{"formula": "Ba₂FeNbO₆ (barium ferroniobate)", "sg": "Fm3̄m, no. 225", "xc": "MACE-MPA-0 (machine-learned potential)", "remark": "without LO-TO splitting", "top optical phonon [cm⁻¹]": 728}
{"formula": "NiLi₈O₅F", "sg": "P6₃, no. 173", "xc": "PBE+U", "energy of formation [eV per atom]": -2.06}
{"formula": "TaZrCSi", "sg": "R3m, no. 160", "xc": "vdW-DF", "remark": "doubtful: it includes the strain energy of another functional's geometry", "energy of formation [eV per atom]": -0.55}
{"formula": "SbTaSe₄", "sg": "P6̄m2, no. 187", "xc": "PBE+D3(BJ)", "volume [Å³ per atom]": 23.3}
{"formula": "lead tin titanium oxide Pb₂SnTiO₆", "sg": "P4mm, no. 99", "xc": "SevenNet-0 (machine-learned potential)", "remark": "without LO-TO splitting", "top optical phonon [cm⁻¹]": 813}
{"formula": "hcp aluminium", "xc": "MEAM (force field)", "volume [Å³ per atom]": 16.7, "lab value": "Al (Fm-3m): volume = 16.60 Å³/atom (diffraction)"}
{"formula": "GeSi3", "sg": "P21/m", "case": "at 3 GPa", "xc": "PET-OMat-S (machine-learned potential)", "volume [Å³ per atom]": 20.4}
{"formula": "intermetallic NiFe", "sg": "Pm3̄m, no. 221", "xc": "PET-OMat-S (machine-learned potential)", "volume [Å³ per atom]": 11.4, "lab value": "NiFe (P4/mmm): volume = 11.49 Å³/atom (diffraction)"}